First-principles data

orthorhombic NbIrAgPt (#47)
functional: DFT (PBEsol)
Poisson's ratio νH in the Hill approximation: 0.372
polycrystalline longitudinal sound velocity: 4.649 km s⁻¹
transverse wave speed cT in a polycrystalline solid: 2.098 km s⁻¹
θD^el: 282.5 K

orthorhombic MgSb₂ (#33)
functional: r2SCAN meta-GGA
electron effective mass: 0.46 m₀

tetragonal MgAl₂Se₄ (#121), biaxially strained by +1.5% in the (001) plane
functional: PET-OMAD-S (machine-learned potential)
strain-induced change in total energy: 2.645 meV/atom
average in-plane stress (tensile positive): 1.126 GPa

orthorhombic ordered Cd₀.₅Hg₀.₂₅Zn₀.₂₅S₀.₂₅Te₀.₇₅ (#38)
functional: DFT (PBEsol)
volume per atom: 30.1 Å³/atom

orthorhombic MgFeO₄ (#30), using the MgRuO₄ cell parameters
functional: r2SCAN meta-GGA
average nearest-neighbour interatomic distance: 1.810 Å
avg. NN distance at the Fe site (6 neighbors): 1.885 Å

ZrRuFeSn (F-43m), +2.4% uniaxial strain along [110], other dimensions held
functional: DFT (PBEsol)
remark: without LO-TO splitting
highest Γ-point phonon frequency: 219 cm⁻¹

rhombohedral ordered In₀.₈Ga₀.₂P₀.₄Sb₀.₆ (#160), biaxially strained by +2.4% in the (0001) plane
functional: N12
volume per atom: 30.5 Å³/atom

wurtzite boron monophosphide (#186), biaxially strained by -3% in the (0001) plane
functional: M06-HF
computed min. direct gap: 7.521 eV
experiment: BP (F-43m): smallest direct gap 4.25 eV (film, photo- and electroreflectance)

tetragonal WFe₂Ni (#123)
functional: PBEsol+DMFT
computed Eg: 0.00 eV

rhombohedral Nb₂GaP (#166), using the Zr₂GaP cell parameters
functional: PBEsol+DMFT
computed Eg: 0.00 eV

monoclinic CoNiCu₁₀ (#12)
functional: DFT-LDA
density of states within about 0.4 eV of the Fermi energy: 0.642 states/eV per atom
degree of spin polarisation around EF: -32.58 %
largest local magnetic moment (spin contribution): 1.154 μ_B

LaAuSb (P3m1)
functional: BEEF-vdW
in-plane ρ0 × λ (⊥ c): 24.23 10⁻¹⁶ Ω m²
ρ0 × λ (∥ c): 16.25 10⁻¹⁶ Ω m²

trigonal LiTiTe₂ (#164)
functional: r2SCAN meta-GGA
volume per atom: 23.9 Å³/atom

orthorhombic RbCa₂Cl₅ (#71), +3.6% [010]/[100] shear strain
functional: DD-r2SCANH+SOC
computed Eg: 8.06 eV

monoclinic ordered Sn₀.₂₅Ge₀.₇₅S (#6), biaxially strained by +2.4% in the (001) plane
functional: rVV10
remark: without LO-TO splitting
highest Γ-point phonon frequency: 305 cm⁻¹

Ti3Ir2Pt (P4/mmm)
functional: DFT (PBEsol)
density of states within about 0.2 eV of the Fermi energy: 1.001 states/eV per atom
isotropic shear modulus μ (Hill approximation): 85.95 GPa
Hill-averaged Young's modulus: 229.8 GPa
elastic constant C11: 370.6 GPa
elastic constant C12: 151.8 GPa
elastic constant C13: 177.9 GPa

SiGeO4 (Cc), +1.6% biaxial strain in the (001) plane, other dimensions held
functional: r2SCAN meta-GGA
strain-induced change in total energy: 1.719 meV/atom
average in-plane stress (tensile positive): 1.086 GPa

Cd3Hg3Se2Te3S (Cm)
functional: r2SCAN+rVV10
volume per atom: 30.9 Å³/atom

orthorhombic HfAu₄Si (#65)
functional: DFT (PBEsol)
heat of formation: -0.25 eV/atom

tetragonal CsNa₂BN₂ (#139)
functional: PBEsol+D3(BJ)
computed Eg: 2.72 eV

Ca2Ga2O5 (Fmmm)
functional: DFT (PBEsol)
bulk modulus B0: 130 GPa

monoclinic ordered Sn₀.₅Ge₀.₅Se₂ (#12), biaxially strained by -0.75% in the (100) plane
functional: BEEF-vdW
remark: doubtful: the gap is so narrow that the bands may be crossed or inverted
computed Eg: 0.14 eV

tetragonal Sr₅Sb₂OTe (#123), using the Ba₅Sb₂OTe cell parameters
functional: DFT-LDA
computed min. direct gap: 0.979 eV

rhombohedral Sc₂AsPO₆ (#160)
functional: r2SCAN meta-GGA
computed Eg: 3.93 eV

monoclinic Mg₂Zn₄S₂TeSe₃ (#5)
functional: DFT-LDA
heat of formation: -0.82 eV/atom

orthorhombic BaCu₂HfS₄ (#23), uniaxially strained by +1.2% along [100]
functional: r2SCAN meta-GGA
lowest Γ-point phonon frequency excluding acoustic modes (imaginary reported as negative): 30.19 cm⁻¹
mean high-frequency relative permittivity: 5.869
isotropically averaged refractive index n(λ → ∞): 2.423

trigonal Zr₂CN₄ (#164)
functional: DFT (PBEsol)
isotropic shear modulus μ (Hill approximation): 33.48 GPa
Hill-averaged Young's modulus: 94.25 GPa
elastic constant C11: 230.9 GPa
elastic constant C12: 147.2 GPa
elastic constant C13: 115.7 GPa

cubic ordered Ba₀.₂₅Sr₀.₇₅O (#221), 8 GPa
functional: DFT (PBEsol)
lowest Γ-point phonon frequency excluding acoustic modes (imaginary reported as negative): 55.97 cm⁻¹

rhombohedral zinc carbodiimide (#166)
functional: rVV10
volumetric mass density: 3.971 g/cm3
average nearest-neighbour interatomic distance: 1.478 Å
a: 3.286 Å
unit cell dimension c: 14.14 Å
avg. NN distance at the Zn site (2 neighbors): 2.203 Å

tetragonal Rb₂AuBr (#123)
functional: HSE12s
computed Eg: 1.72 eV

marcasite-type ruthenium dinitride, 3 GPa
functional: DFT (PBEsol)
remark: without LO-TO splitting
highest Γ-point phonon frequency: 1022 cm⁻¹

tetragonal ordered Cd₀.₅Mg₀.₅O (#123)
functional: SevenNet-l3i5 (machine-learned potential)
volume per atom: 12.0 Å³/atom